AgCuSn2 in Pnnm; SCAN; electronic density of states near the Fermi level (within about 0.2 eV) 0.333 states/eV per atom
Fe2Au3Ni3 in Pmmm; r²SCAN; electronic density of states near the Fermi level (within about 0.2 eV) 0.873 states/eV per atom; DOS spin polarization near E_F -70.27 %; highest spin moment of any atom 3.291 μ_B
hexagonal close-packed ruthenium; GGA-PBE; electronic density of states near the Fermi level (within about 0.2 eV) 0.812 states/eV per atom; Fermi velocity averaged over the Fermi surface 6.698 10⁵ m/s
breithauptite (nickel antimonide) in P6_3/mmc, (0001)-plane biaxial strain: +1%; PET-MAD-S 1.6 (machine-learned potential); V/N 17 Å³/atom; vs lab value: unstrained NiSb (P63/mmc): volume 17.22 Å³/atom (diffraction)
wurtzite indium nitride in P6_3mc; PBE+D3(BJ); ΔE_f 0.0 eV per atom; vs lab value: formation enthalpy -4.1 kcal/mol (298.15 K)
marcasite-type osmium diphosphide in Pnnm, uniaxial strain ∥ [010]: +1.6%, transverse dimensions constant; GGA-PBE; mean nearest-neighbour distance 2.311 Å; minimum first-shell coordination distance d_min of Os 2.390 Å; longest Os–neighbour distance in the first coordination sphere 2.404 Å
ordered Zr0.5Ti0.5O2 in P-3m1; LAK; calculated lowest direct bandgap 2.936 eV; vs lab value: Zr0.5Ti0.5O2 (alloy, Pbcn): band gap 3.65 eV (diffuse reflectance at room temperature)
Sn4As3 in R-3m, uniaxial strain ∥ [1-100]: +3.6%, transverse dimensions constant; GGA-PBEsol; mean nearest-neighbour distance 2.821 Å; minimum first-shell coordination distance d_min of Sn 2.781 Å; longest Sn–neighbour distance in the first coordination sphere 3.093 Å